Computed values

Task: estimate the r2SCAN+rVV10 result for CeBi₃Se₆ (P2₁/m, #11).
Answer: formation energy per atom -0.84 eV per atom

Task: estimate the a hybrid's calculation of manganese's light (HSE06 ΔSCF on r2SCAN+U's structure, scaled to measurement) result for Zn4O(AsO4)2 (P21/c).
Answer: emission energy E$_{em}$ of Mn²⁺ 1.659 eV